First-principles data

Task: estimate the TPSS result for SbB₅P₆ in Amm2 (remark: doubtful: it includes the strain energy of another functional's geometry).
Answer: formation energy 0.41 eV/atom

Q: What does MACE-MPA-0 (machine-learned potential) give for Ga₂AlSbAs₂ in P3m1?
A: The volume is 25.8 Å³/atom.

Q: What does HSE06 give for a 2D sheet of GeSe (biaxially strained in plane by +3%)?
A: The electron affinity is 3.48 eV.

Task: estimate the PET-OMat-S (machine-learned potential) result for InAl2As3 in P3m1.
Answer: bulk modulus 59 GPa

Task: estimate the GFN1-xTB (tight binding) result for GeSi₃ in P3m1 (biaxial ε_∥ = -2%, (10-10) plane).
Answer: volume 22.0 Å³/atom

Q: What does PET-OMAD-S+D3(BJ) (machine-learned potential) give for Sb₂Te₃ in R-3m?
A: The lowest optical phonon at the zone centre (negative if imaginary) is 57.82 cm⁻¹.

Q: What does PBE+D3(BJ) give for TiMoS₂Te₂ in P-6m2 (biaxial ε_∥ = +1.5%, (0001) plane)?
A: The magnetic moment is 0.04 μB/atom.

Q: What does LDA give for Ga3AlO6 in R3 (-1% biaxial strain in the (0001) plane)?
A: The computed smallest direct gap is 3.717 eV.
Measurements on Al0.5Ga1.5O3 (alloy, monoclinic beta, C2/m) find a band gap of 5.15 eV (film, XPS energy loss onset).

Task: estimate the PBEsol result for a 2D sheet of MoS₃ (biaxially strained in plane by +1%).
Answer: electron affinity 5.56 eV

Q: What does PET-OMAD-S (machine-learned potential) give for HfTlAlBi2 in P-4m2 (-0.8% biaxial strain in the (100) plane)?
A: The volume is 30.7 Å³/atom.

Q: What does LDA give for Co₂Ni₃Si₁₀ in R-3m?
A: The volume is 12.5 Å³/atom.

Task: estimate the PBE+D3(BJ) result for GaSe in P-6m2.
Answer: computed band gap 0.77 eV
Measurements on GaSe (P-6m2) find a band gap of 2.1 eV (layered bulk, photoluminescence).

Q: What does PBE give for hcp Cs?
A: The volume is 117.9 Å³/atom.
Measurements on Cs (Im-3m) find a volume of 111.66 Å³/atom (78 K, diffraction).

Q: What does r²SCAN give for gamma-Sn₃N₄ (at 6 GPa) (remark: doubtful)?
A: The hole mass (harmonic mean over directions) is 0.805 m_e.

Task: estimate the PBEsol result for Cd₂Zn₂S₃Te in Pmmm.
Answer: density of states within about 0.2 eV of the Fermi level 0.175 states/eV per atom

Task: estimate the PBEsol result for a 2D sheet of Sn₂SSe₃ (remark: doubtful).
Answer: electron affinity 5.23 eV

Task: estimate the r²SCAN result for Ca₂In₂O₅ in C2/c.
Answer: electron effective mass 0.26 m_e

Task: estimate the PBEsol result for CdMg2ZnS3Se in Cm (+2.4% biaxial strain in the (001) plane).
Answer: hole mass (harmonic mean over directions) 0.457 m_e, energy relative to the unstrained cell 4.180 meV/atom and mean in-plane stress, positive in tension 1.236 GPa

Q: What does SevenNet-0 (machine-learned potential) give for D03 Fe₃Si (constrained to the Fe₃Al lattice)?
A: The lowest optical phonon at the zone centre (negative if imaginary) is 168.6 cm⁻¹.

Task: estimate the MACE-MPA-0 (machine-learned potential) result for Fe₂Pt₃Ni₃ in P4mm.
Answer: shear modulus (Hill average) 97.09 GPa, Young's modulus (Hill average) 254.6 GPa, elastic constant C11 318.6 GPa, elastic constant C12 171.6 GPa, elastic constant C13 182.8 GPa and elastic constant C33 307.4 GPa

Q: What does revPBE give for a 2D sheet of WS₂ (biaxially strained in plane by +3%)?
A: The lowest optical phonon at the zone centre (negative if imaginary) is 271.2 cm⁻¹.

Task: estimate the HSE03 result for HfVO₄ in Pc (without spin polarization).
Answer: computed band gap 0.00 eV

Task: estimate the GFN1-xTB (tight binding) result for Co6MoSi6 in P6/mmm.
Answer: volume 12.4 Å³/atom

Q: What does vdW-DF-cx give for GaAs?
A: The volume is 23.6 Å³/atom.
Experimentally, it has a volume of 22.59 Å³/atom (diffraction).

Task: estimate the PBEsol result for La₂Pd₄Ga₃Al₃ in P6/mmm (biaxial ε_∥ = +1%, (10-10) plane).
Answer: density of states within about 0.4 eV of the Fermi level 0.434 states/eV per atom, energy relative to the unstrained cell 2.209 meV/atom and mean in-plane stress, positive in tension 2.008 GPa

Task: estimate the PBE result for Cs₃AlF₆ in Fm-3m (remark: without LO-TO splitting).
Answer: highest zone-center phonon 517 cm-1

Task: estimate the PBE+U result for KFeHfF₇ in Cmcm.
Answer: largest spin moment on one atom 3.800 μB

Q: What does PBEsol give for FeZnO2 in C2/m (remark: not the ground state)?
A: The density is 6.542 g/cm³, the mean distance to the nearest neighbour is 2.094 Å, the lattice constant a is 5.280 Å, the lattice constant b is 2.901 Å, the lattice constant c is 5.330 Å and the β of the conventional cell is 107.7 °.

Q: What does r²SCAN give for TaNbO4 in P21/c (+1.2% biaxial strain in the (100) plane)?
A: The volume is 11.9 Å³/atom.

Task: estimate the PBE result for wurtzite ZnSe in P6₃mc.
Answer: bulk modulus 57 GPa
When ZnSe (zincblende, F-43m) is measured, the bulk modulus is 62.4 GPa.

Task: estimate the PBE0@PBE result for Al₂InGaO₆ in R3.
Answer: computed band gap 5.21 eV

Task: estimate the optB88-vdW result for Ag in Fm-3m.
Answer: elastic constant C44 41.82 GPa
In the lab, Ag (Fm-3m) shows a C44 of 46.12 GPa (300 K, adiabatic).